First-principles data

compound & space group & system & expt. & method & result \\
\hline
AlVScC & P-6m2, no. 187 & - & - & PET-OMat-S (machine-learned potential) & GH 70.50 GPa; VRH-averaged elastic modulus E 174.5 GPa; elastic stiffness constant C11 202.1 GPa; elastic stiffness constant C12 67.05 GPa; elastic stiffness constant C13 63.61 GPa; elastic stiffness constant C33 204.7 GPa \\
antifluorite Rb2O & - & - & - & rev-vdW-DF2 & GH 9.72 GPa; VRH-averaged elastic modulus E 25.94 GPa; elastic stiffness constant C11 61.95 GPa; elastic stiffness constant C12 8.13 GPa; elastic stiffness constant C44 4.11 GPa \\
Ga2InSb3 & P3m1, no. 156 & - & - & PET-OMat-S+D3(BJ) (machine-learned potential) & GH 23.13 GPa; VRH-averaged elastic modulus E 59.37 GPa; elastic stiffness constant C11 80.54 GPa; elastic stiffness constant C12 30.21 GPa; elastic stiffness constant C13 25.33 GPa; elastic stiffness constant C33 88.76 GPa \\
RbCOF3 & P21/c, no. 14 & - & - & r2SCAN & GH 6.15 GPa; VRH-averaged elastic modulus E 16.61 GPa; Poisson's ratio νH in the Hill approximation 0.352; longitudinal sound speed in the polycrystalline material 2.969 km s⁻¹; transverse acoustic velocity vT in polycrystalline form 1.420 km s⁻¹ \\
Cu5Co & P-3m1, no. 164 & - & - & EAM (force field) & GH 51.90 GPa; VRH-averaged elastic modulus E 138.1 GPa; elastic stiffness constant C11 230.8 GPa; elastic stiffness constant C12 101.7 GPa; elastic stiffness constant C13 79.77 GPa; elastic stiffness constant C33 237.9 GPa \\
cubic GaN & - & - & Knoop hardness 1830 kgf/mm² (zincblende); GaN (F-43m): Young's modulus 293 GPa (film, Berkovich nanoindentation); GaN (P63mc): Poisson's ratio 0.18 (single crystal, 298 K), longitudinal speed of sound 7.799 km/s (single crystal, average of measured single-crystal elastic constants); GaN (hexagonal, P63mc): shear modulus 121 GPa (Voigt average of measured single-crystal stiffnesses) & PET-OMAD-S (machine-learned potential) & GH 100.1 GPa; VRH-averaged elastic modulus E 253.3 GPa; ΔE relative to the WZ phase 4.75 meV atom⁻¹; Poisson's ratio νH in the Hill approximation 0.265; empirically predicted hardness HV 15.12 GPa; longitudinal sound speed in the polycrystalline material 7.159 km s⁻¹ \\
BaSrZr2O6 & I-42m & - & - & rigid-ion Morse (force field) & GH 97.78 GPa; VRH-averaged elastic modulus E 243.2 GPa; elastic stiffness constant C11 252.8 GPa; elastic stiffness constant C12 99.68 GPa; elastic stiffness constant C13 87.90 GPa; elastic stiffness constant C33 387.3 GPa \\
Zr2TiTaSi8 & P2 & - & - & MACE-MPA-0 (machine-learned potential) & GH 99.30 GPa; VRH-averaged elastic modulus E 247.7 GPa \\
ZrGeO4 & P4/nbm & - & - & PBEsol & GH 77.83 GPa; VRH-averaged elastic modulus E 210.1 GPa; Poisson's ratio νH in the Hill approximation 0.350; longitudinal sound speed in the polycrystalline material 7.409 km s⁻¹; transverse acoustic velocity vT in polycrystalline form 3.559 km s⁻¹ \\
BAl3Sb4 & P-4m2 & - & - & LDA & GH 34.03 GPa; VRH-averaged elastic modulus E 86.80 GPa; elastic stiffness constant C11 113.5 GPa; elastic stiffness constant C12 28.20 GPa; elastic stiffness constant C13 47.46 GPa \\
Mo3WS8 & P-6m2, no. 187 & - & - & PET-OMat-S+D3(BJ) (machine-learned potential) & GH 36.84 GPa; VRH-averaged elastic modulus E 91.41 GPa; elastic stiffness constant C11 217.7 GPa; elastic stiffness constant C12 53.46 GPa; elastic stiffness constant C13 11.00 GPa; elastic stiffness constant C33 59.10 GPa \\
CoFeLa2Si2 & P-4m2, no. 115 & - & - & PET-OMat-S (machine-learned potential) & GH 47.56 GPa; VRH-averaged elastic modulus E 116.8 GPa; elastic stiffness constant C11 181.6 GPa; elastic stiffness constant C12 49.71 GPa; elastic stiffness constant C13 28.88 GPa; elastic stiffness constant C33 98.74 GPa \\
Al2CuCo & P4/mmm, no. 123 & - & - & PET-OMat-S (machine-learned potential) & GH 66.39 GPa; VRH-averaged elastic modulus E 172.0 GPa; elastic stiffness constant C11 193.8 GPa; elastic stiffness constant C12 115.6 GPa; elastic stiffness constant C13 121.0 GPa; elastic stiffness constant C33 163.4 GPa \\
Ga4ZnCdO8 & F-43m, no. 216 & keeping the CdZnIn4O8 lattice & - & PBEsol & GH 26.89 GPa; VRH-averaged elastic modulus E 70.46 GPa; elastic stiffness constant C11 75.77 GPa; elastic stiffness constant C12 54.96 GPa; elastic stiffness constant C44 49.69 GPa \\
MoZrTi2Si4 & Pm, no. 6 & - & - & MACE-MPA-0 (machine-learned potential) & GH 87.93 GPa; VRH-averaged elastic modulus E 222.1 GPa \\
Zn3S2Te & P3m1, no. 156 & - & - & optB88-vdW & GH 25.74 GPa; VRH-averaged elastic modulus E 67.96 GPa; elastic stiffness constant C11 102.3 GPa; elastic stiffness constant C12 42.31 GPa; elastic stiffness constant C13 39.84 GPa \\